Computed values

At the HSE06 hybrid DFT level, TiMoCN (R3m) (remark: doubtful: it includes the strain energy of another functional's geometry) shows an enthalpy of formation of -0.79 eV atom⁻¹. At the DFT (PBEsol) level, the chromium cobalt boride Cr2CoB2 (Immm) shows a density of electronic states g(E) within roughly 0.2 eV on either side of the Fermi level of 0.698 states/eV per atom. At the DFT (PBEsol) level, Ca2Ta2O7 (Fd-3m) (-1% biaxial strain in the (001) plane) shows an electron effective mass m* of 0.68 m₀. According to HSE06 hybrid DFT, the magnesium lead zinc telluride MgPb2Zn3Te6 (Pmm2) has a calculated minimum direct band gap of 1.446 eV. At the rVV10 level, the hafnium tin vanadium sulfide Hf2SnV2S10 (P-3m1) (lattice fixed to that of Hf2SnV2Se10) shows a magnetic moment per atom of 0.14 μB/atom. When unstrained PbFe0.5Nb0.5O3 (perovskite, Cm) is measured, the band gap is 2.55 eV (powder, UV-Vis spectroscopy). At the MVS level, the lead iron niobium oxide Pb2FeNbO6 (Fm-3m) (uniaxial strain ε = +0.8% along [110]) (remark: not the ground state) shows a calculated band gap of 1.14 eV. At the r²SCAN+D3(BJ) level, POCl3 (Pmn21) (remark: doubtful: two programs disagree under rev-vdW-DF2) shows a volume of 27.6 A^3/atom. According to DFT (PBEsol), the strontium lanthanum tin oxide SrLa2SnO6 (R-3) has a static relative permittivity of 18.7. According to r2SCAN meta-GGA, the barium silver aluminum fluoride BaAgAlF6 (P312) (under 1.5 GPa) has a median energy of optical transitions of 14.63 eV. At the optB88-vdW level, the tantalum selenide TaSe5 (Cmcm) (remark: doubtful: it includes the strain energy of another functional's geometry) shows an enthalpy of formation of -0.37 eV atom⁻¹. According to r2SCAN meta-GGA, the Sc-Rh-Pb compound ScRhPb (Pnma) has a calculated density of 9.654 g/cm3, an average nearest-neighbor distance of 2.722 Å, an a of 6.891 Å, a b-axis lattice constant of 4.456 Å, a cell length c of 7.956 Å and an average nearest-neighbor distance at the 4-coordinate Pb site of 2.751 Å. According to DFT (PBEsol), Na2Li2MgZnTe4 (Cm) (uniaxial strain ε = +1.2% along [010]) has a volume of 26.7 A^3/atom. According to SevenNet-0 (machine-learned potential), CsUF6 (R-3) has an arithmetic mean of the Voigt and Reuss shear moduli of 10.17 GPa, a Young's modulus (Voigt–Reuss–Hill average) of 25.49 GPa, an elastic stiffness c11 of 48.91 GPa, an elastic stiffness c12 of 16.95 GPa, an elastic stiffness c13 of 5.97 GPa and an elastic stiffness c33 of 19.38 GPa. At the DFT (PBEsol) level, the Pt-In-Pb compound PtInPb (P4/nmm) shows a lowest optical phonon frequency at Γ (imaginary shown as negative) of 57.57 cm-1. At the mTASK level, SnSeO (P31) ((0001) plane strained biaxially by -0.5%) shows a calculated band gap of 2.43 eV. According to r2SCAN meta-GGA, the Zr-Mo-Ni compound Zr2Mo3Ni (R-3m) has an enthalpy of formation of -0.13 eV atom⁻¹. According to r2SCAN meta-GGA, Sc5Ga3 (P63/mcm) (on the lattice of Sc5Pb3) has a density of electronic states g(E) within roughly 0.4 eV on either side of the Fermi level of 0.971 states/eV per atom. At the PET-OMat-S (machine-learned potential) level, Ni5GeAs (P4/mmm) shows an elastic stiffness c44 of 98.36 GPa, a Poisson's ratio νH in the Hill approximation of 0.327, an aggregate compressional wave velocity VP of 5.560 km s⁻¹, a S-wave velocity of the polycrystalline material of 2.817 km s⁻¹ and an elastic Debye temperature θD of 407.9 K. According to DFT (PBEsol), the Ti-Rh compound Ti8Rh (I4/mmm) has a density of electronic states g(E) within roughly 0.2 eV on either side of the Fermi level of 1.706 states/eV per atom. At the MACE-MPA-0 (machine-learned potential) level, the cesium magnesium cadmium antimonide CsMg3CdSb3 (Pmm2) (remark: without LO-TO splitting) shows a maximum zone-center phonon frequency (no LO-TO splitting) of 242 cm-1. At the MS0 level, Sn4SSe3 (C2/m) (-1.6% uniaxial strain along [001]) shows a volume of 26.2 A^3/atom. According to r2SCAN meta-GGA, Pb3SSe2 (P-3m1) ((0001) plane strained biaxially by +0.75%) (remark: without LO-TO splitting) has a maximum zone-center phonon frequency (no LO-TO splitting) of 200 cm-1. In experiments on NiTiO3 (R-3), the ordered moment is 2.2 μB (trigonal, for Ni, 4.2 K). At the rSCAN level, ilmenite NiTiO3 shows a largest on-site spin moment of 1.614 μB. At the r²SCAN+rVV10 level, Ge6SnTe8 (R-3) shows an enthalpy of formation of -0.01 eV atom⁻¹.